Computed values

With SevenNet-0 (machine-learned potential), we obtain for La5Sn3 intermetallic (space group P63/mcm) a ΔHf of -0.72 eV/atom.

With SevenNet-l3i5 (machine-learned potential), we obtain for TiPt2Al4 (space group R-3m) a ΔHf of -0.93 eV/atom.

Calculations on CsK2AsO4 (space group I-42m) with MACE-MPA-0+D3(BJ) (machine-learned potential) yield a ΔHf of -1.89 eV/atom.

With MS0, we obtain for Mg4SSe3 (space group Pmn21) (remark: doubtful: it includes the strain energy of another functional's geometry) a ΔHf of -1.45 eV/atom.

Calculations on Sc2Rh4PbAl intermetallic (space group P4/mmm) with r²SCAN yield a ΔHf of -0.92 eV/atom.

Calculations on chalcopyrite MgSiP2 (space group I-42d) with AM05 (remark: doubtful: it includes the strain energy of another functional's geometry) yield a ΔHf of -0.40 eV/atom.

Calculations on Co3Ga2B2 (space group Cmmm) with r²SCAN yield a ΔHf of -0.11 eV/atom.

Calculations on BaAg2SnTeS2Se (space group P1) with SevenNet-l3i5 (machine-learned potential) yield a ΔHf of -0.70 eV/atom.

Calculations on Hg8SeTe7 (space group Pmm2) with DFT-LDA (remark: doubtful: it includes the strain energy of another functional's geometry) yield a ΔHf of -0.15 eV/atom.

Calculations on the lithium barium arsenide Li4BaAs2 (space group R-3m) with r²SCAN yield a ΔHf of -1.01 eV/atom.

With r²SCAN, we obtain for La3Pt7Pd2 (space group R-3m) a ΔHf of -1.01 eV/atom.

Calculations on Ba4MgO5 (space group I4/m) with rSCAN yield a ΔHf of -2.65 eV/atom.

Calculations on In2Al6N5As3 (space group P3m1) with DFT-LDA (remark: doubtful: it includes the strain energy of another functional's geometry) yield a ΔHf of -0.81 eV/atom.

Calculations on the hafnium platinum oxide HfPtO4 (space group I41md) with GGA-PBEsol yield a ΔHf of -2.06 eV/atom.

With PBEsol+D3(BJ), we obtain for CdSiAs2 (space group Amm2) (remark: doubtful: it includes the strain energy of another functional's geometry) a ΔHf of 0.10 eV/atom. When CdSiAs2 (I-42d) is measured, the formation enthalpy is -74.5 kJ/mol.

Calculations on the yttrium niobium iron germanide Y2Nb3FeGe4 (space group C222) with GGA-PBEsol yield a ΔHf of -0.56 eV/atom.

With r²SCAN, we obtain for the potassium sulfide KS (space group P-62m) a ΔHf of -1.12 eV/atom. In experiments on KS (P-62m), the formation enthalpy is -1.12 eV/atom (powder, 298.15 K, National Bureau of Standards selected value from evaluated thermochemical measurements).

With HSE, we obtain for Cd3PbS3Se (space group Amm2) (remark: doubtful: it includes the strain energy of another functional's geometry) a ΔHf of -0.62 eV/atom.

Calculations on the hafnium nickel silicide Hf2Ni3Si4 (space group P-3m1) with PET-OMat-S (machine-learned potential) yield a ΔHf of -0.40 eV/atom.

With HSE, we obtain for CaCoCuSi2 (space group I-4m2) (remark: doubtful: a missing or small moment may come from starting with too little spin, or none) a ΔHf of -0.26 eV/atom.

Calculations on BaScSiF (space group P4/nmm) with SevenNet-0 (machine-learned potential) yield a ΔHf of -1.71 eV/atom.

Calculations on C4H9Cl2F3O3PSeSb (space group P21/c) with rVV10 yield a ΔHf of -0.63 eV/atom.

With SevenNet-0 (machine-learned potential), we obtain for BaIr2Ga5 (space group Immm) a ΔHf of -0.49 eV/atom.

Calculations on C18H16N2S4 (space group P-1) with rVV10 yield a ΔHf of -0.05 eV/atom.

With PET-OMat-S (machine-learned potential), we obtain for MnSnPb intermetallic (space group Ima2) a ΔHf of 0.12 eV/atom.

Calculations on TlGa2 intermetallic (space group I4/mmm) with GGA-PBEsol yield a ΔHf of 0.08 eV/atom.

With HSE, we obtain for Ti5Al2CN2 (space group R-3m) (remark: doubtful: it includes the strain energy of another functional's geometry) a ΔHf of -1.21 eV/atom.

Calculations on the niobium arsenide NbAs2 (space group C2/m) (input structure in space group C2/m) with r²SCAN yield a ΔHf of -0.62 eV/atom.

Calculations on LaCuSb2O7Cl (space group P4/mmm) with r²SCAN yield a ΔHf of -1.76 eV/atom.

Calculations on PtNi2CuGa4 intermetallic (space group P4mm) with GGA-PBEsol yield a ΔHf of -0.33 eV/atom.

With WC, we obtain for MgZnSeTe (space group R3m) a ΔHf of -0.69 eV/atom.

With PET-MAD-S 1.6 (machine-learned potential), we obtain for CsCl-type LaSb a ΔHf of -1.15 eV/atom. Experiment gives LaSb (Fm-3m) a formation enthalpy of -261.1 kJ/mol (300 K, direct-reaction isoperibol calorimetry).